Ga3As2Sb (space group Immm), on the lattice of In3As2Sb
functional: PBEsol
density of states within about 0.2 eV of the Fermi level: 0.623 states/eV per atom

Hf3Mn2Ag (space group P4/mmm), at 15 GPa
functional: PBEsol
density of states within about 0.2 eV of the Fermi level: 0.748 states/eV per atom

C14N2H6SeS (space group P1), at 4.5 GPa
functional: r2SCAN+D3(BJ)
volume: 9.3 Å³ per atom

L10-ordered FeAu
functional: LDA
density of states within about 0.2 eV of the Fermi level: 1.012 states/eV per atom
spin polarisation near the Fermi level: -74.11 %
largest spin moment on one atom: 2.901 μB
observed: FeAu (P4/mmm): ordered moment = 2.5 μB (film, for Fe)

ScGaAlN3 (space group No. 156)
functional: MACE-MPA-0+D3(BJ) (machine-learned potential)
lowest optical phonon at the zone centre (negative if imaginary): 123.7 cm⁻¹

TaAu (space group P4/mmm)
functional: r2SCAN
volume: 17.3 Å³ per atom

AsNS2F6 (space group C2/m), at 8 GPa
functional: vdW-DF3-opt1
calculated smallest direct gap: 1.476 eV

ordered Hf0.25Zr0.75S1.5Se0.5 (space group No. 166)
functional: MACE-MPA-0+D3(BJ) (machine-learned potential)
elastic constant C44: 29.56 GPa
Poisson's ratio (Hill average): 0.255
longitudinal speed of sound in a polycrystal: 4.262 km/s
transverse speed of sound in a polycrystal: 2.444 km/s
elastic Debye temperature: 283.3 K

ordered Sr0.5Ca0.5O2 (space group No. 12)
functional: TASK
remark: doubtful
mean electron effective mass: 0.81 electron masses

ordered CaInAs0.25P0.75 (space group No. 6)
functional: r2SCAN
formation energy: -0.82 eV per atom

CaTiF5 (space group No. 15)
functional: LDA
net magnetic moment: 0.14 μB per atom

Ga3PAs2 (space group No. 119)
functional: r2SCAN
lattice constant a: 3.956 Å
lattice constant c: 16.77 Å
density: 4.934 g/cm³
mean distance to the nearest neighbour: 2.413 Å

silver gallium selenide (space group No. 40)
functional: r2SCAN
formation energy: -0.46 eV per atom
observed: AgGaSe2 (I-42d): formation enthalpy = -239.4 kJ/mol (298 K, EMF)

ordered In0.6Al0.4P0.6Sb0.4 (space group No. 44), +1% uniaxial strain along [100], other dimensions held
functional: GW (G₀W₀@HSE06)
calculated band gap: 1.25 eV

gallium(II) sulfide (space group No. 164)
functional: r2SCAN+D3(BJ)
calculated band gap: 1.99 eV
observed: GaS (phase not stated): band gap = 2.5 eV (indirect, bulk)

Au2Pb (space group No. 225)
functional: PBEsol
formation energy: 0.22 eV per atom
observed: Au2Pb (Fd-3m): formation enthalpy = -9.3 kJ/mol (298 K, drop solution calorimetry in liquid lead)

cesium hexafluoroiodate(V) (space group No. 166)
functional: SCAN0
calculated band gap: 6.24 eV

Rb2Si2Se5 (space group C2/c), -1.2% biaxial strain in the (001) plane
functional: HSE06
calculated band gap: 3.52 eV

InGa2NAsP (space group No. 6), Pm order with 56% unlike pairs
functional: HSE06
remark: doubtful: it includes the strain energy of another functional's geometry
energy relative to the Pm order with 67% unlike pairs: -1.143 meV/atom

Au2I4BrCl (space group Pm)
functional: PBEsol+D3
volume: 31.1 Å³ per atom

ordered K0.5Rb2.5AgBr2 (space group No. 12)
functional: RS-DDH
calculated band gap: 3.30 eV

TiSeS4 (space group No. 10), -2.4% biaxial strain in the (100) plane
functional: r2SCAN+D3(BJ)
volume: 19.6 Å³ per atom

ordered GeS1.5Te0.5 (space group No. 156)
functional: r2SCAN+rVV10
density of states within about 0.2 eV of the Fermi level: 0.350 states/eV per atom

Ta2Mo5 (space group I4/mmm)
functional: SevenNet-l3i5 (machine-learned potential)
elastic constant C44: 45.23 GPa
Poisson's ratio (Hill average): 0.409
longitudinal speed of sound in a polycrystal: 5.074 km/s
transverse speed of sound in a polycrystal: 1.992 km/s
elastic Debye temperature: 264.2 K